{"compound": "BaSeBr", "space_group": "Immm", "system": "-3% uniaxial strain along [010]", "method": "SevenNet-0 (machine-learned potential)", "volume per atom [Å3/atom]": 37.1}
{"compound": "GeSi7C2", "space_group": "R3m", "system": "-3% biaxial strain in the (0001) plane", "method": "GFN1-xTB (tight binding)", "volume per atom [Å3/atom]": 17.2}
{"compound": "La1 Mg2 Nb1 O6", "space_group": "R3", "method": "r2SCAN meta-GGA", "volume per atom [Å3/atom]": 12.0}
{"compound": "K2NiF4-type Ba2ZrO4", "measured": "volume 17.16 Å³/atom (diffraction)", "method": "r2SCAN meta-GGA", "volume per atom [Å3/atom]": 16.9}
{"compound": "Ge2 Hf1 O8 Ti1", "space_group": "I-4", "system": "at 4 GPa", "method": "PET-OMat-S (machine-learned potential)", "volume per atom [Å3/atom]": 10.0}
{"compound": "Cs1 Cu1 O1", "space_group": "Cmcm", "measured": "volume 25.60 Å³/atom (diffraction)", "method": "HSE06 hybrid DFT", "volume per atom [Å3/atom]": 27.1}
{"compound": "Fe1 Ga1 Ge1", "space_group": "F-43m", "method": "SCAN", "volume per atom [Å3/atom]": 14.6}
{"compound": "B3 K1 S5", "space_group": "P1", "method": "mBEEF", "volume per atom [Å3/atom]": 21.4}